GaAl2P3 (Cmc21), Cmc21 order with 56% unlike pairs by MS2 => computed energy band gap 2.20 eV
rhombohedral BiAlO₃, -2.4% [0001] uniaxial strain by HSEsol => computed energy band gap 3.89 eV
HfSSe (P3m1) by PBEsol => computed energy band gap 0.45 eV
Sc₅Si₃ (P6₃/mcm, no. 193) by optB88-vdW => computed energy band gap 0.00 eV [expt.: band gap 0 eV (metallic, no gap)]
cubic lead hafnate (Pm3̄m, no. 221), at a pressure of 3 GPa by LDA (VWN) => computed energy band gap 2.38 eV [expt.: PbHfO3 (perovskite, Pbam) at ambient pressure: band gap 3.4 eV (optical measurement)]
HfSiC₂ (P6₃mc, no. 186) by HSEsol => computed energy band gap 1.63 eV
LaCrO3 (R-3c), +1.5% uniaxial strain along [0001] by PBE => computed energy band gap 1.67 eV [expt.: unstrained LaCrO3 (Pnma): band gap 3.21 eV (powder)]
TaWMo₂Se₈ (P6̄m2, no. 187), (112̄0)-plane biaxial strain: -1% by GFN1-xTB (tight binding) => computed energy band gap 0.00 eV
In₂GaAs₃ (Imm2, no. 44), strained +6.75% in shear between [001] and [100] by r²SCAN (remark: doubtful: the gap is so narrow that the bands may be crossed or inverted) => computed energy band gap 0.10 eV
CaAl₂ZrO₆ (P4/mmm, no. 123) by PBE => computed energy band gap 1.75 eV
KYTi₂O₆ (P4/mmm, no. 123) by r²SCAN => computed energy band gap 2.08 eV
Na₂Bi₂S₃Se (Imm2, no. 44), -2.4% [010] uniaxial strain by PBE => computed energy band gap 0.66 eV
3R-tungsten disulfide, at a pressure of 1.5 GPa by GW (G0W0 from PBE) => computed energy band gap 1.18 eV [expt.: WS2 (3R, R3m) at ambient pressure: optical gap 2.07 eV]
Pb₄SSeTe₂ (Pmm2, no. 25) by LDA (VWN) => computed energy band gap 0.35 eV
rock-salt barium selenide by GW (G0W0 from LDA) => computed energy band gap 2.83 eV [expt.: band gap 3.6 eV]
Y3Sc2GaN6 (P3m1) by PBE => computed energy band gap 0.31 eV
cubic rhenium trioxide, at a pressure of 10 GPa by AM05 => computed energy band gap 0.00 eV [expt.: ReO3 (Pm-3m) at ambient pressure: band gap 0 eV (metallic, no gap)]
ordered Hf₀.₅Ti₀.₅O₂ (P2₁, no. 4), +3% [001] uniaxial strain by PBE0 => computed energy band gap 4.89 eV [expt.: Hf0.5Ti0.5O2 (orthorhombic, Pbcn): optical gap 3.42 eV (film, annealed, indirect allowed transition, XPS Hf:Ti 0.38:0.62, optical absorption)]
PbCdTe2 (R-3m), +1.5% biaxial strain in the (0001) plane by PBE => computed energy band gap 0.00 eV
In3Ga5Se6S2 (P3m1) by HSE06@PBE => computed energy band gap 1.49 eV
cubic SZO (Pm3̄m, no. 221), at a pressure of 3 GPa by GW (G0W0 from PBE) => computed energy band gap 5.01 eV
B2 ZnLa by WC => computed energy band gap 0.00 eV [expt.: band gap 0 eV (B2, a metal, no gap)]
In₆N₅P (P3m1, no. 156) by LDA => computed energy band gap 0.00 eV
half-Heusler HfNiPb by GW (G0W0 from PBE) => computed energy band gap 0.88 eV